| Crystal | Symmetry | Case | Method | Remark | Result | experiment |
|---|---|---|---|---|---|---|
| Li2Be2CTe | P4mm, tetragonal | - | PBE+D3 | - | DOS near E_F (about ±0.2 eV) 0.166 states/eV per atom | - |
| HfMoN2 | P-6m2, hexagonal | at the lattice parameters of HfZrN2 | DFT (PBE) | doubtful | ⟨v_F⟩ 3.167 10⁵ m/s | - |
| cubic perovskite barium metatitanate | - | - | revTPSS | - | computed smallest direct gap 1.959 eV | band gap 3.41 eV (thermal gap from high-temperature equilibrium conductivity (above 600 C), conductivity minimum vs PO2) |
| FePt2Ni | P3m1, trigonal | - | DFT (PBEsol) | - | DOS near E_F (about ±0.2 eV) 0.956 states/eV per atom; ⟨v_F⟩ 3.597 10⁵ m/s; DOS spin polarization near E_F -38.83 %; maximum site-projected spin moment 2.773 μB | - |
| ordered Ge0.75Si0.25 | P6_3mc, hexagonal | - | PET-OMat-S (machine-learned potential) | without LO-TO splitting | highest optical phonon frequency at Γ 382 1/cm | - |
| WIrO4 | Cmmm | - | DFT-LDA | - | longest Ir–neighbour distance in the first coordination sphere 1.997 angstrom | - |
| W3MoS8 | Imm2 | -1% uniaxial strain along [100] | PET-MAD-S 1.6+D3(BJ) (machine-learned potential) | - | ΔE vs. the undeformed cell 1.323 meV atom⁻¹; σ (uniaxial, tension positive) -2.393 GPa | - |
| MgZn5O6 | P3m1, trigonal | ε_[1-100] = +2%, uniaxial | r2SCAN meta-GGA | - | ΔE vs. the undeformed cell 1.761 meV atom⁻¹; σ (uniaxial, tension positive) 2.559 GPa | - |
| nickelous oxide | P4_2/mmc, tetragonal | - | DFT (PBEsol) | - | average volume per atom 10 Å³/atom | NiO (Fm-3m): volume 9.08 Å³/atom (diffraction) |
| MoAsBr | P-6m2, hexagonal | - | rVV10 | - | density ρ 6.618 g/cm3; mean nearest-neighbor separation 2.660 angstrom; lattice parameter a 3.228 angstrom; lattice parameter c 13.94 angstrom; As-site bond length averaged over the 3 nearest neighbours 2.631 angstrom | - |
| ordered Cd0.5Zn0.5Te | Pmn2_1, orthorhombic | +2% biaxial strain parallel to (001), zero out-of-plane strain | GLLB-SC | - | computed VBM–CBM gap 1.4 eV | - |
| InAlSe3 | R3c, rhombohedral | - | DFT (PBE) | - | lattice parameter a 6.730 angstrom; lattice parameter c 18.02 angstrom; density ρ 5.340 g/cm3; mean nearest-neighbor separation 2.590 angstrom | - |
| VNbCN | P3m1 | - | DFT (PBEsol) | - | DOS near E_F (about ±0.2 eV) 0.514 states/eV per atom; ⟨v_F⟩ 3.555 10⁵ m/s | - |
| Fe6WO12 | P1, triclinic | - | r2SCAN meta-GGA | - | magnetic moment per atom 0.0 μB per atom | - |
| ordered ScGa0.5Al0.5O3 | P-6m2, hexagonal | under uniaxial strain of -2.25% in the [1-100] direction, other dimensions fixed | r2SCAN meta-GGA | - | hole conductivity effective mass (directional harmonic mean) 1.206 m0; ΔE vs. the undeformed cell 5.739 meV atom⁻¹; σ (uniaxial, tension positive) -7.772 GPa | - |
| Cs4HfZrI12 | R-3m | -2% biaxial strain in the (10-10) plane | DFT (PBEsol) | - | computed VBM–CBM gap 1.6 eV | - |